First-principles data

According to r2SCAN meta-GGA, RbCuO [Cmcm] has a mass per unit volume of 3.89 g/cc and a cohesive energy of 3.55 eV/atom.

According to rev-vdW-DF2, vacancy-ordered double perovskite cesium hexaiodozirconate has an E_f of -1.3 eV/atom.

At the r2SCAN meta-GGA level, palladium(IV) fluoride (PdF₄) [Cmce, #64] shows a max. atomic moment of 0.10 μ_B, a μ0M of 0.05 T, an absolute DOS spin polarization at EF of 41 % and a ferromagnetic stabilization energy relative to the lowest competing magnetic order of 4 meV per magnetic atom.

At the r2SCAN meta-GGA level, CsLiCd₂S₃ [P222₁, #17] shows an average volume per atom of 26 Å3/atom.

According to r2SCAN meta-GGA, lithium nickel fluorosulfate (LiNi(SO₄)F) [P1̄, #2] has a V_avg for complete Li removal of 5.07 V.

At the DFT (PBE) level, full-Heusler Ru₂VSi shows a max. atomic moment of 0.82 μ_B, a μ0M of 0.00 T, an absolute DOS spin polarization at EF of 0.0 % and a ferromagnetic stabilization energy relative to the lowest competing magnetic order of -10 meV per magnetic atom.

According to r2SCAN meta-GGA, EuRu2Sb2 [I4/mmm] has an average volume per atom of 22 Å3/atom.

According to r2SCAN+U, iron sesquioxide (Fe₂O₃) [Cc, #9] has an average volume per atom of 11 Å3/atom. In experiments on Fe2O3 (R-3c), the volume is 10.09 Å³/atom (diffraction).